Compound & Space group & Method & Volume per atom [Å3/atom] & measured \\
\hline
2H-Ge₀.₅Si₀.₅ & - & r2SCAN+rVV10 & 21.1 & - \\
Rb₄LiSn₈TeBr₁₉ & P1 & HSEsol & 31.9 & - \\
Ge3N4 & P-43m & r2SCAN & 11.7 & - \\
Re₆RuOs & P6̄m2 & r2SCAN & 14.5 & - \\
PbSnO₃ & R3̄ & r2SCAN+rVV10 & 16.4 & PbSnO3 (Fd-3m): volume = 15.39 Å³/atom (diffraction) \\
NaHg₂GaPo₄ & I4̄2m & r2SCAN+rVV10 & 37.3 & - \\
Bi2In2Te5 & P-3m1 & vdW-DF-cx & 31.9 & - \\
La₂AgSn₃ & P3m1 & r2SCAN & 28.8 & - \\
Nb5PS4 & P-6m2 & r2SCAN & 15.7 & - \\
NbWONI4 & P1 & r2SCAN+D4 & 27.3 & - \\
Y₂CS & C2/m & HSE06 & 20.3 & - \\
Ta₆AuIn & F4₁32 & r2SCAN & 18.1 & - \\
Ge₃Si₂O(PO₄)₆ & P3̄1c & HSE06 & 12.8 & volume = 12.69 Å³/atom (diffraction) \\
K₃La₂AsS₂ & R3̄m & r2SCAN+rVV10 & 38.5 & - \\
ordered Mg₀.₂₅Zn₀.₇₅Au & R3̄m & r2SCAN & 16.0 & - \\
MnGa₂SnN₄ & I4̄2m & HSE06 & 12.7 & - \\